DFT results

2H-tungsten diselenide by PBE → directionally averaged hole effective mass (harmonic mean) 0.896 m₀ [expt.: WSe2 (single layer, P63/mmc): hole mass = 0.54 m_e (monolayer, film, ARPES)]
ScY₂AlO₆ in P-6m2 by PBE → directionally averaged hole effective mass (harmonic mean) 1.509 m₀
Mo₄Se₇S, 2D sheet by PBE → directionally averaged hole effective mass (harmonic mean) 0.636 m₀
SnSiO₄ in P2, [100] axis strained by +3%, remaining dimensions unchanged by r²SCAN → directionally averaged hole effective mass (harmonic mean) 4.818 m₀
ZrSn₃S₈ in R-3m, -1% axial strain in the [0001] direction by PBE → directionally averaged hole effective mass (harmonic mean) 0.976 m₀, E(ε) − E(0) 0.600 meV per atom, uniaxial stress (tension positive) -0.709 GPa
Zn₂SSe in P3m1 by PBEsol → directionally averaged hole effective mass (harmonic mean) 0.337 m₀
Sc5AlN6 in C2/m, +1% uniaxial strain along [100] by PBE (remark: doubtful: the gap is so narrow that the bands may be inverted) → directionally averaged hole effective mass (harmonic mean) 0.333 m₀
LuYTa₂O₈ in P2 by mBJ → directionally averaged hole effective mass (harmonic mean) 3.485 m₀
silica in Pna2₁ by PBE+D3(BJ) (remark: doubtful) → directionally averaged hole effective mass (harmonic mean) 2.916 m₀
RbKNb2O6 in P4/mmm, +1.6% uniaxial strain along [001], other dimensions held by r²SCAN (remark: doubtful) → directionally averaged hole effective mass (harmonic mean) 1.485 m₀
NiSnNb₂O₈ in C2/m, +0.5% (001) biaxial strain by PBE (remark: doubtful) → directionally averaged hole effective mass (harmonic mean) 7.180 m₀
HgBe₃S₂Se₂ in Pmm2, (010) biaxial strain, ε_∥ = +2%, ε_⊥ = 0 by PBEsol+D3(BJ) → directionally averaged hole effective mass (harmonic mean) 0.633 m₀
PbGe₃Se₄ in Pm by optB88-vdW → directionally averaged hole effective mass (harmonic mean) 0.655 m₀
Na₂TaNbO₆ in R3 by PBEsol (remark: doubtful) → directionally averaged hole effective mass (harmonic mean) 3.361 m₀
WMoSe₄ in P-6m2 by LDA → directionally averaged hole effective mass (harmonic mean) 0.890 m₀
Li₂TaNbO₆ in R3, -0.75% (0001) biaxial strain by PBE → directionally averaged hole effective mass (harmonic mean) 1.797 m₀, E(ε) − E(0) 1.506 meV per atom, half-trace of the in-plane stress tensor (compression negative) -2.398 GPa
thallium bromide in F-43m, with the lattice vectors of TlCl by PBEsol → directionally averaged hole effective mass (harmonic mean) 1.096 m₀ [expt.: unstrained TlBr (cubic, Pm-3m): hole mass = 0.7 m_e (polaron)]
Hf₃Si₃N₈ in P-6, with the lattice vectors of Ge₃Si₃N₈ by PBEsol → directionally averaged hole effective mass (harmonic mean) 0.707 m₀
In₄TeSeS₂ in P3m1 by PBE+D3(BJ) (remark: doubtful: the gap is so narrow that the bands may be inverted) → directionally averaged hole effective mass (harmonic mean) 0.327 m₀
AlB₄N₅ in R3m by r2SCAN+D4 → directionally averaged hole effective mass (harmonic mean) 0.957 m₀
Ga₂PAs in Pmn2₁ by PBEsol → directionally averaged hole effective mass (harmonic mean) 0.167 m₀
Ge₄S₂SeTe in Pm by rev-vdW-DF2 → directionally averaged hole effective mass (harmonic mean) 0.687 m₀
Ca3SnBr8 in P3m1 by LDA → directionally averaged hole effective mass (harmonic mean) 2.661 m₀
Zr₃SiO₈ in P4/mmm, under an applied pressure of 4.5 GPa by LDA → directionally averaged hole effective mass (harmonic mean) 1.051 m₀
MnBi₂S₄ in R-3m by TPSS → directionally averaged hole effective mass (harmonic mean) 0.485 m₀, largest local magnetic moment (spin contribution) 4.355 Bohr magnetons
Li₄TeSeO₈ in Amm2, -1.5% (001) biaxial strain by PBEsol (remark: doubtful) → directionally averaged hole effective mass (harmonic mean) 2.246 m₀
Li₂ZnO₂ in P2₁/c by PW91 (remark: doubtful) → directionally averaged hole effective mass (harmonic mean) 1.347 m₀
SnSi₅C₆ in P3m1, +2.4% axial strain in the [0001] direction by GFN1-xTB (tight binding) → directionally averaged hole effective mass (harmonic mean) 1.161 m₀, E(ε) − E(0) 8.064 meV per atom, uniaxial stress (tension positive) 9.193 GPa
BaCaHf₂O₆ in P4/mmm by LDA (remark: doubtful) → directionally averaged hole effective mass (harmonic mean) 1.218 m₀
Al₄Se₃S in P3m1 by PBE+D3(BJ) → directionally averaged hole effective mass (harmonic mean) 0.462 m₀
Cs₂SnGeBr₆ in P4/m by PBEsol (remark: doubtful: the gap is so narrow that the bands may be inverted) → directionally averaged hole effective mass (harmonic mean) 0.030 m₀
Cd3HgZn2Se6 in P3m1 by PBE (remark: doubtful: the gap is so narrow that the bands may be inverted) → directionally averaged hole effective mass (harmonic mean) 0.158 m₀